DFT results

La$_2$BiAlO$_6$ (P$\bar{6}$m2)
functional: RPBE
E$_f$: -2.55 eV per atom

rock-salt ZrN (Fm-3m), at 6 GPa
functional: DFT-PBEsol
DOS within ~0.2 eV of E$_F$: 0.319 states/eV per atom
⟨v$_F$⟩: 10.53 10⁵ m/s
intraband plasma frequency ω$_p$ (isotropic average): 9.103 eV
orientationally averaged ρλ figure of merit: 6.458 10⁻¹⁶ Ω m²
experiment: ZrN (Fm-3m): plasma energy 8.07 eV (at room temperature, by spectroscopic ellipsometry, on an epitaxial film)

cubic perovskite magnesium metastannate
functional: HSE06@PBE
calculated energy gap: 2.35 eV
experiment: MgSnO3 (phase not stated): optical gap 3.38 eV (film, direct allowed, spray-deposited from 1:1 Mg:Sn solution, annealed at 500 C, Tauc plot)

rock-salt NaCl (Fm-3m)
functional: DFT (LDA)
average volume per atom: 20.6 Å3/atom
experiment: volume 22.43 Å³/atom (diffraction)

lithium indate (LiInO$_2$) (R$\bar{3}$m)
functional: PBE+D3
remark: doubtful
harmonic average of the effective mass of holes over crystal directions: 1.164 m_0

CaVS$_3$ (P4mm), non-spin-polarized
functional: DFT-PBE
remark: doubtful
energy relative to the ferromagnetically initialized configuration: 115.0 meV per V atom

hafnium(III) nitride (HfN) (P6$_3$/mmc)
functional: DFT-PBEsol
average volume per atom: 11.3 Å3/atom
experiment: HfN (Fm-3m): volume 11.53 Å³/atom (diffraction)

Mg$_3$CdZn$_2$S$_6$ (P3m1)
functional: MS2
calculated energy gap: 2.30 eV

hafnium titanate (HfTiO$_4$) (I4$_1$/amd)
functional: DFT-PBEsol
average volume per atom: 12.0 Å3/atom

CoAg$_2$Cu (R3m), uniaxially strained by -1% along [0001]
functional: PET-OMat-S (machine-learned potential)
E$_{strain}$: 0.654 meV atom⁻¹
uniaxial stress (tension positive): -1.421 GPa

HfSSe (P2/m), -1.5% biaxial strain in the (100) plane
functional: PBE+D3(BJ)
average volume per atom: 22.4 Å3/atom

CuAu-ordered Ga2PAs (P-4m2), -1.6% biaxial strain in the (001) plane
functional: HSE06@PBE
calculated energy gap: 1.69 eV
experiment: unstrained GaP0.5As0.5 (alloy, F-43m): band gap 2.05 eV